Simulation summary

formula & space group & case & method & remark & result & measured \\
\hline
chalcopyrite MgSiAs2 & I-42d & - & DFT-PBEsol & - & volume per atom 23.3 Å^3/atom & - \\
normal spinel Zn2SnO4 & Fd-3m & - & HSE06@PBE & - & calculated bandgap 2.14 eV & - \\
WMo2Ge4Si2 & C2/m & (001) surface, 6.2 Å film & DFT-PBEsol & - & mean nearest-neighbour distance 2.580 Å; film thickness t from the outermost nuclear positions 4.259 Å; minimum atomic pair distance r_min 2.526 Å & - \\
MgCdTe2 & R3m & indium incorporated on the magnesium sublattice (InMg), -2% equibiaxial strain in (0001) ∥ cubic {111}, replacing 1 in every 7 & MACE-MPA-0 (machine-learned potential) & - & energy of substitution 1.56 eV & - \\
SnHf3O8 & P3m1 & - & MACE-MPA-0+D3(BJ) (machine-learned potential) & - & volume per atom 30.2 Å^3/atom & - \\
monoclinic KO3Cl & P2_1/m & - & DFT-r2SCAN & - & volume per atom 16.9 Å^3/atom & volume 17.05 Å³/atom (diffraction) \\
molybdomenite (PbSeO3) & - & - & MACE-MPA-0 (machine-learned potential) & doubtful: it includes the strain energy of another functional's geometry & ΔEf -1.19 eV atom⁻¹ & formation enthalpy -127.3 kcal/mol (298 K) \\
ScGa3O6 & Cm & neutral gallium-site vacancy (VGa) (site 2 of 3), 30-atom simulation cell & DFT-PBEsol & - & calculated widest band gap in the vicinity of the Fermi level 2.280 eV; calculated electronic gap between occupied and empty levels 0.000 eV & - \\